## Sc2ZrMg (Pmm2)
HSE06 hybrid DFT results
calculated electronic band gap: 0.00 eV

## tetragonal RhCu2In (P4/mmm), -1.2% uniaxial strain along [001]
HSE06 hybrid DFT results
calculated electronic band gap: 0.00 eV

## elpasolite Rb2NaInF6
HSE06 hybrid DFT results
calculated electronic band gap: 7.69 eV

## DyVO4 (I41/amd)
PBEsol+SOC results
calculated electronic band gap: 0.00 eV
experiment: band gap 3.72 eV (powder, diffuse reflectance)

## CrRh2 (Cmcm)
HSE06 hybrid DFT results
calculated electronic band gap: 0.00 eV

## hexagonal ScZrN (P-6m2)
HSE12s results
calculated electronic band gap: 0.00 eV

## monoclinic Au2SiS3 (Cc)
PBEsol+D3(BJ) results
calculated electronic band gap: 1.52 eV

## Cu2AlGaO4 (P-6m2), 2 + 2 superlattice
HSE06 hybrid DFT results
calculated electronic band gap: 2.79 eV
experiment: CuAl0.5Ga0.5O2 (alloy, R-3m): band gap 2.84 eV (optical absorption)